Computed values

| Crystal | Space group | Case | Functional | Result | experimental value |
|---|---|---|---|---|---|
| MgCd2Hg3Se6 | P3m1 | - | PBEsol | lattice constant a 4.314 Å; lattice constant c 21.01 Å; density 6.496 g/cm³; mean distance to the nearest neighbour 2.628 Å; shortest distance from Se to its first shell of neighbours 2.583 Å; longest distance from Se to its first shell of neighbours 2.667 Å | - |
| RuAl2 | I4/mmm | at 15 GPa | PBEsol | lattice constant a 3.054 Å; lattice constant c 8.224 Å; density 6.711 g/cm³; mean distance to the nearest neighbour 2.532 Å; shortest distance from Al to its first shell of neighbours 2.532 Å; longest distance from Al to its first shell of neighbours 3.054 Å | RuAl2 (Fddd) at ambient pressure: density 6.206 g/cm³ (X-ray) |
| ZnN2O6 | Pa-3 | +3% [111] uniaxial strain | PBEsol | lattice constant a 7.519 Å; density 2.962 g/cm³; mean distance to the nearest neighbour 1.349 Å; shortest distance from N to its first shell of neighbours 1.254 Å; longest distance from N to its first shell of neighbours 1.256 Å; mean transverse strain -0.826 % | - |
| In2Al4As4BiP | P3m1 | at 3 GPa | r2SCAN | lattice constant a 4.077 Å; lattice constant c 20.36 Å; density 4.971 g/cm³; mean distance to the nearest neighbour 2.466 Å; shortest distance from Al to its first shell of neighbours 2.331 Å; longest distance from Al to its first shell of neighbours 2.693 Å | - |
| K2MnVF8 | P2/c | - | PBE+U | lattice constant a 7.730 Å; lattice constant b 6.033 Å; lattice constant c 10.99 Å; β of the conventional cell 134.2 ° | - |
| Zn2SeTe | P-4m2 | - | PBE | lattice constant a 4.222 Å; lattice constant c 5.946 Å; density 5.286 g/cm³; mean distance to the nearest neighbour 2.553 Å; shortest distance from Te to its first shell of neighbours 2.643 Å; longest distance from Te to its first shell of neighbours 2.643 Å | - |
| MgSnSeTe | P4/mmm | - | PBE | lattice constant a 4.226 Å; lattice constant c 6.107 Å; density 5.323 g/cm³; mean distance to the nearest neighbour 2.988 Å; shortest distance from Mg to its first shell of neighbours 2.988 Å; longest distance from Mg to its first shell of neighbours 3.053 Å | - |
| TiS | P-6m2 | +2% [0001] uniaxial strain | PBEsol | lattice constant a 3.203 Å; lattice constant c 3.250 Å; density 4.597 g/cm³; mean distance to the nearest neighbour 2.462 Å; shortest distance from S to its first shell of neighbours 2.462 Å; longest distance from S to its first shell of neighbours 2.462 Å | unstrained TiS (P-6m2): a = 3.287, c = 3.21 Å (powder); unstrained TiS (P63/mmc): density 4.46 g/cm³ |
| HfWO4 | Pc | +2% [001] uniaxial strain | PBEsol | lattice constant a 5.001 Å; lattice constant b 4.962 Å; lattice constant c 5.402 Å; density 10.84 g/cm³; mean distance to the nearest neighbour 2.039 Å; shortest distance from W to its first shell of neighbours 1.974 Å | - |
| TaNb3O8 | C2/m | +1% [100] uniaxial strain | PBE | lattice constant a 10.04 Å; lattice constant b 5.819 Å; lattice constant c 4.933 Å; density 6.774 g/cm³; mean distance to the nearest neighbour 2.031 Å; shortest distance from O to its first shell of neighbours 2.020 Å | - |
| wurtzite InN | P63mc | -3.6% (11-20) biaxial strain | PBEsol | lattice constant a 3.478 Å; lattice constant c 5.510 Å; density 7.161 g/cm³; mean distance to the nearest neighbour 2.134 Å; shortest distance from In to its first shell of neighbours 2.134 Å; longest distance from In to its first shell of neighbours 2.141 Å | unstrained InN (P63mc): a = 3.533, c = 5.693 Å (300 K), density 6.81 g/cm³ (298 K) |
| alpha-LiBi | - | at 1 GPa | PBEsol | lattice constant a 3.315 Å; lattice constant c 4.100 Å; density 7.960 g/cm³; mean distance to the nearest neighbour 3.114 Å; shortest distance from Li to its first shell of neighbours 3.114 Å; longest distance from Li to its first shell of neighbours 3.315 Å | LiBi (α, L1_0, P4/mmm) at ambient pressure: a = 3.361, c = 4.24 Å; LiBi (tetragonal, P4/mmm) at ambient pressure: density 7.43 g/cm³ (X-ray) |